Pb₂SnTiO₆ (P4/mmm) by GGA-PBE → mass density 8.486 g/cm³, mean distance to the closest neighbouring atom 2.164 angstrom, lattice parameter a 5.709 angstrom, length of lattice vector c 4.065 angstrom, average Sn-site bond length (6 nearest neighbors) 2.058 angstrom
Zn₃S₂Se (P3m1) by HSE06@PBE → theoretical band-gap energy 2.64 eV
VMoC₂ (P4/mmm), lattice parameters set to VNbC₂ values by GGA-PBE → elastic constant C13 125.0 GPa, elastic constant C33 536.4 GPa, elastic constant C44 147.2 GPa, Poisson's ratio (Hill) 0.231, polycrystalline P-wave velocity 8.356 km s⁻¹, transverse sound velocity vt of the polycrystalline aggregate 4.940 km s⁻¹
rock salt indium nitride (Fm3̄m) by WC → average volume per atom 12.6 Å³/atom [lab value: InN (P63mc): volume = 15.39 Å³/atom (diffraction)]
AlB₃As₄ (Pmm2) by GFN1-xTB (tight binding) → average volume per atom 17.8 Å³/atom
BaCaTi₂O₆ (I4mm) by rigid-ion Morse (force field) (remark: doubtful: it relaxed to a cell whose proportions differ from the given one's by over 8%) → lowest zone-center optical phonon frequency (negative if imaginary) 45.27 cm⁻¹
zirconium titanate (Cmmm), uniaxial [001] strain of +1.5% by GGA-PBEsol → theoretical minimum vertical band gap 2.144 eV [lab value: unstrained ZrTiO4 (alloy, Pbcn): band gap = 3.65 eV (diffuse reflectance at room temperature)]
tetragonal barium titanate (P4mm), uniaxial [001] strain of +0.5% by GW (G0W0@PBEsol) → theoretical minimum vertical band gap 3.847 eV [lab value: unstrained BaTiO3 (tetragonal, P4mm): smallest direct gap = 3.13 eV (single crystal, 298 K, from k^2 extrapolation, optical absorption edge)]
Pb₃SnTe₄ (P4/mmm), under biaxial strain of -1.2% in the (001) plane by GGA-PBE → average volume per atom 34.0 Å³/atom
Sn₃SiO₈ (R3̄) by MACE-MPA-0 (machine-learned potential) → enthalpy of formation -1.88 eV atom⁻¹
Co₃NiSiPb (P3m1) by GGA-PBEsol → total magnetic moment per atom 0.39 μB/atom
NaCuH₂O₂ (C2) by PBE+D4 → theoretical minimum vertical band gap 2.237 eV